DFT results

δ′-NbN (P63/mmc); AM05; density of states N(E) averaged over approximately E$_{F}$ ± 0.2 eV 0.200 states/eV per atom; ⟨v$_{F}$⟩ 4.826 10⁵ m/s; Drude plasma energy ħω_p averaged over directions 3.522 eV; free-carrier plasma energy in the ab plane 3.287 eV; free-carrier plasma energy in the c direction 3.952 eV; mean ρ$_{0}$ × λ over crystal directions 20.37 10⁻¹⁶ Ω m²; vs experimental value: NbN (Fm-3m): plasma energy 10.6 eV (film, ellipsometry), plasma energy 9.15 eV (film, Drude-Lorentz fit to a published dielectric function), plasma energy 8.89 eV (film, Drude-Lorentz fit to a published dielectric function)